First-principles data

Calculations on MgTi5 (P-6m2) with EAM (force field) yield a volume of 18.6 Å³ per atom. With MACE-MPA-0 (machine-learned potential), we obtain for ordered Mg0.5Cd0.25Zn0.25O (Cmmm) a volume of 10.9 Å³ per atom. Calculations on KAuSe (Cmcm) with WC (remark: doubtful: it relaxed to a cell whose proportions differ from the given one's by over 8%) yield a volume of 28.8 Å³ per atom. In the lab, it shows a volume of 29.27 Å³/atom (diffraction). Calculations on Ba3Cu6Si2Ge (C2/m) with SevenNet-l3i5 (machine-learned potential) yield a volume of 21.9 Å³ per atom. Calculations on Ba2SrIn2As4 (C2/m) with DFT-HSE06 yield a volume of 30.3 Å³ per atom. With DFT-r2SCAN, we obtain for La4ZnCdAs8 (I-42m) a volume of 24.7 Å³ per atom. Calculations on MnGa3 (Fmmm) with DFT-HSE06 yield a volume of 16.8 Å³ per atom. With DFT-PBEsol, we obtain for GdCoBC (Cc) a volume of 12.6 Å³ per atom. Calculations on SbGaS2Te (Cc) with DFT-PBEsol yield a volume of 27.4 Å³ per atom. Calculations on NbPtCu4 (F-43m) with SevenNet-0 (machine-learned potential) yield a volume of 13.2 Å³ per atom. Calculations on HfZrGe (P-62m) with MACE-MPA-0 (machine-learned potential) yield a volume of 19.6 Å³ per atom. Calculations on YPdGa2 (Cmcm) with DFT-PBEsol yield a volume of 17.9 Å³ per atom. With PET-OMAD-S (machine-learned potential), we obtain for K2Na2HgAs2 (R-3m) a volume of 32.8 Å³ per atom. Calculations on Co6Mg3AlSi2 (Immm) with DFT-HSE06 yield a volume of 11.3 Å³ per atom. With MEAM (force field), we obtain for FeCo3 (P-3m1) a volume of 11.2 Å³ per atom. With PET-OMat-S (machine-learned potential), we obtain for Zr5TaRu8Ga2 (P2/m) a volume of 16.4 Å³ per atom. Calculations on ordered TiAgCuAl0.5Ga0.5 (P-4m2) with DFT-r2SCAN yield a volume of 15.0 Å³ per atom. With PET-MAD-S 1.6 (machine-learned potential), we obtain for AuAg (P-6m2) a volume of 17.6 Å³ per atom. With SevenNet-l3i5 (machine-learned potential), we obtain for TiNiAs (Pnma) a volume of 13.8 Å³ per atom. With SevenNet-l3i5 (machine-learned potential), we obtain for Ag2ZnSiTe4 (Fmm2) a volume of 30.8 Å³ per atom. With DFT-PBEsol, we obtain for Ni3Sb2As2 (P21/c) a volume of 16.7 Å³ per atom. Calculations on Ba3NF3 (P2_1/m) with DFT-HSE06 yield a volume of 22.9 Å³ per atom. Calculations on Hf4NbVGe4 (P4/m) with DFT-r2SCAN yield a volume of 17.6 Å³ per atom. Calculations on PtCu3 (I4/mmm) with MACE-MPA-0 (machine-learned potential) yield a volume of 13.0 Å³ per atom.